First-principles data

Calculations on a (10-14)-oriented surface of Cr3N2 in R-3c, No. 167 with r2SCAN yield an E_surf of 1.74 J/m².
Calculations on Lu6WO12 in R-3 with a fit to the RPA's screening (on r2SCAN's bands) yield a screening parameter μ of 1.45 Å⁻¹.
Calculations on ZnAlBS4 in I-4 with HSE06 yield a calculated Eg of 4.11 eV.
With r2SCAN, we obtain for Ba12Ir2Au5 in C2/m, No. 12 a net spin moment of 0.00 Bohr magnetons per atom.
With r2SCAN, we obtain for YMgAg in P-62m, No. 189 a bulk resistivity at room temperature of 34.2 micro-ohm cm.
With r2SCAN+rVV10, we obtain for CdAlBiTe in Pmn21, No. 31 an E_f of -0.25 eV per atom.
Calculations on MgV4W5 in P4/mmm, No. 123 with r2SCAN (remark: the magnetic order is undecided) yield a maximum on-site magnetic moment of 0.29 Bohr magnetons, a μ_0M_s of 0.09 T, a magnitude of the spin polarization at the Fermi level of 3 % and an energetic preference for ferromagnetism over the lowest-lying alternative ordering of 3 meV per magnetic atom.
With r2SCAN+rVV10, we obtain for CaAu2 in Imma an average volume per atom of 21.9 A^3/atom. As measured, CaAu2 (Imma) has a volume of 21.88 Å³/atom (diffraction).
With r2SCAN, we obtain for a (112)-oriented surface of YCoGa3Ge in Cmcm, No. 63 (no spin) an electron work function of 4.14 eV.
With r2SCAN, we obtain for Tm12Fe3In2 in I4/mmm, No. 139 an E_f of -0.19 eV per atom.
With phonons alone in r2SCAN, at 300 K, we obtain for NiIrSi in Pnma a r2SCAN electron mean free path at room temperature of 3.8 nm.
Calculations on a (20-1)-oriented surface of Ni6Zn5Al in P2/m, No. 10 (no spin) with r2SCAN yield an E_surf of 1.68 J/m².
Calculations on HfIr2 in I41/amd with r2SCAN yield an average volume per atom of 16.0 A^3/atom.
With r2SCAN, we obtain for a (0001)-oriented surface of YCo3 in R-3m, No. 166 an electron work function of 2.79 eV.
Calculations on Hf3Te2 in I4/mmm, No. 139 with r2SCAN, from the Fermi surface yield an average plasma frequency of 3.07 eV.
Calculations on UNi4Pt in F-43m, No. 216 with r2SCAN yield an average volume per atom of 13.2 A^3/atom.
Calculations on magnesium ferrite (MgFe2O4) in Fd-3m, No. 227 with r2SCAN+U yield a maximum on-site magnetic moment of 4.03 Bohr magnetons, a μ_0M_s of 0.00 T and an energetic preference for ferromagnetism over the lowest-lying alternative ordering of -2 meV per magnetic atom. Experiment gives MgFe2O4 (Fd-3m) an ordered moment of 2.48 μB (spinel, for Fe, Fe3+ on octahedral B site, 14 mol% Mg on A sites, neutron diffraction) and a saturation magnetisation of 0.145 T (spinel, 293 K).
With r2SCAN+rVV10, we obtain for Y4Te3Se2S2 in C2/m a net spin moment of 0.00 Bohr magnetons per atom.
Calculations on rock-salt nickelous oxide with r2SCAN+U, quasi-harmonic to first order yield an average linear thermal expansion coefficient at room temperature (r2SCAN+U) of 9.8 ppm/K, a r2SCAN+U mean CLTE, 300 K to 1000 K of 11.3 ppm/K, an average Grüneisen parameter at room temperature (r2SCAN+U) of 1.66 and an isochoric thermal pressure coefficient γV at room temperature from r2SCAN with a Hubbard U correction of 6.03 MPa/K. When it is measured, the linear thermal expansion coefficient is 14 10⁻⁶/K. When NiO (trigonal, R-3m) is measured, the Grüneisen parameter is 1.391 (single crystal, 296 K, ultrasonic pulse).
With r2SCAN+U, we obtain for CrP2O6 in C2/c, No. 15 an average volume per atom of 11.9 A^3/atom.
With HSE06, we obtain for Au4Mo5O17 in P-1 a calculated smallest direct gap of 2.79 eV, a volumetric mass density of 4.19 g/cm^3 and an energy relative to competing phases of 98 meV/atom.
With r2SCAN+rVV10, we obtain for Ta2Se in P63/mmc a volumetric mass density of 13.40 g/cm^3, an energy relative to competing phases of 252 meV/atom, a cohesive energy Ec of 6.74 eV per atom and an electronic density of states at the Fermi level N(EF) of 0.46 per eV per atom.
With HSE06, we obtain for Tl2ZnSnS4 in I-42m, No. 121 an electron complexity factor (HSE06) of 1.1, a HSE06 conduction-band effective mass in the light-mass direction of 0.21 m_e, a HSE06 electron effective mass along the heaviest direction of 0.56 m_e, a smallest HSE06-calculated vertical energy difference between the electron band and the next band near the CB edge of 2.13 eV, an assured Fermi surface complexity factor for electrons from HSE06 of 1.1 and an assured conduction-band density of states effective mass at the HSE06 level of 0.39 m_e.
With strained cells' levels (r2SCAN, without spin-orbit coupling), we obtain for tetragonal dicopper sulfide (temperature: 600, bands: hse06, carriers: electrons, doping: 19) an electron deformation potential of 5.9 eV.
Calculations on La3YO6 in R-3 with r2SCAN with independent particles and HSE06's gap yield an Abbe no. of 39.8, a polarization anisotropy of the absorption onset of 0.25 eV, an IPA optical dielectric constant of 3.73, a theoretical maximum solar cell efficiency for a film 500 nm thick of 0.0 % and an α at λ = 589 nm of 0.00 per μm.
Calculations on lanthanum zirconium oxide pyrochlore with r2SCAN yield a highest principal lattice thermal conductivity (LTC) at room temperature from an r2SCAN phonon BTE calculation of 2.44 W/(m·K).
With Boltzmann equation in r2SCAN+rVV10, we obtain for Cd4Te2SeS in I-4, No. 82 (temperature: 300) an isotropically averaged lattice contribution to the thermal conductivity at room temperature (vdW-corrected r2SCAN) of 3.68 W/(m·K), a lattice contribution to the thermal conductivity along the least conducting axis at room temperature, calculated by solving the BTE with the r²SCAN functional of 3.68 W/(m·K), a highest-to-lowest directional ratio of lattice thermal conductivity κl at room temperature obtained by solving the BTE with r2SCAN force constants of 1.00, an average relative linewidth ⟨Γ/ω⟩ at room temperature from the r2SCAN phonon Boltzmann equation of 2.75 % and a Wigner coherence term as a fraction of the total lattice thermal conductivity at room temperature (r2SCAN, Boltzmann transport) of 2.55 %.
Calculations on La2AgZn3 in Fmmm, No. 69 with r2SCAN yield an E_f of -0.36 eV per atom.
With r2SCAN+rVV10, we obtain for Nb3C2 in R-3m, No. 166 an E_f of -0.66 eV per atom.
Calculations on cadmium diarsenide (CdAs2) in I4122, No. 98 (start: HSE06) with GW (G₀W₀@HSE06) yield a calculated Eg of 0.97 eV. As measured, it has a band gap of 1.0 eV (approximate value, crystalline).
Calculations on a (100)-oriented surface of Hf2Zn in I4/mmm, No. 139 with r2SCAN yield an E_surf of 2.12 J/m².
Calculations on Ca3PtZn2 in Pnma, No. 62 with r2SCAN yield a volumetric mass density of 4.77 g/cm^3, an energy relative to competing phases of 30 meV/atom, a cohesive energy Ec of 3.02 eV per atom and an electronic density of states at the Fermi level N(EF) of 0.63 per eV per atom.